Simulation summary

Crystal; Symmetry; System; Theory; Remark; Result; experimental value
tetragonal In2FeF4 (indium iron fluoride); I4/mmm; -; r2SCAN; -; net magnetic moment μ 0.57 μB per atom; -
monoclinic ordered In0.75Ga0.25P; Cm; ε = +1% along [001], all other strain components zero; GLLB-SC; -; calculated VBM–CBM gap 1.27 eV; In0.75Ga0.25P (P63mc): band gap = 1.6 eV (nanostructure, 10 K, photoluminescence assigned to band-to-band emission)
cubic perovskite strontium hafnate; -; -; GLLB-SC; -; calculated Eg^dir 7.041 eV; SrHfO3 (Pnma): band gap = 6.1 eV (film, spectroscopic ellipsometry)
Mo3C2P; R32; -; PET-OMat-S (machine-learned potential); -; incompressibility 283 GPa; -
KBiZr2O6; Pmm2; -; PBE; doubtful; hole conductivity effective mass (directional harmonic mean) 1.832 m_0; -
orthorhombic Fe-Co-Pd-Au compound FeCoPdAu; Pmmm; -; PBE; -; "density of states within about 0.2 eV of the Fermi energy 0.823 states/eV per atom; mean carrier speed at the Fermi energy 3.186 10⁵ m/s; spin polarization near the Fermi level -63.90 %; max. atomic spin moment ms 2.966 μ_B"; -
orthorhombic KScHf2O6 (potassium scandium hafnium oxide); Pmm2; -; PBE; -; volume per atom 14.5 A^3/atom; -
cubic scandium dodecaboride; -; under biaxial strain of -0.75% in the (110) plane; PBEsol; -; "ρ 2.935 g/cm³; average nearest-neighbor distance 1.756 Å; shortest B nearest-neighbour distance 1.667 Å; d_max from B to its first coordination shell 1.763 Å; εzz (z normal to the (110) plane) 0.252 %"; unstrained ScB12 (cubic, Fm-3m): density = 2.836 g/cm³ (X-ray density)
orthorhombic LuYGa2O6 (lutetium yttrium gallium oxide); Imm2; in the LuYAl2O6 lattice; PBEsol; -; CBM effective mass 0.82 m_0; -
rock-salt ZnO; Fm-3m; -3% biaxial strain in the (110) plane; LDA+U; -; calculated Eg^dir 1.959 eV; unstrained ZnO (P63mc): band gap = 3.2 eV (bulk)
orthorhombic Ag-In-Pb compound Ag3In3Pb2; Pmm2; under 4 GPa; PBE; -; calculated VBM–CBM gap 0.00 eV; -
tetragonal ordered CdSe0.2Te0.8; I4/mmm; +2% uniaxial strain parallel to [110]; SevenNet-l3i5 (machine-learned potential); -; volume per atom 28.1 A^3/atom; -
TiHfC2; P63mc; -; PBE; -; volume per atom 14.2 A^3/atom; -
PdPtGeSi; Pm; -3.6% uniaxial strain along [001]; LDA; -; density of states within about 0.4 eV of the Fermi energy 0.281 states/eV per atom; -
trigonal C3Ge5; P3m1; under 8 GPa; optB86b-vdW; -; calculated VBM–CBM gap 0.00 eV; -
Mg2CdZnO4; P4/mmm; +1.5% biaxial strain in the (001) plane; SevenNet-l3i5 (machine-learned potential); -; volume per atom 11.2 A^3/atom; -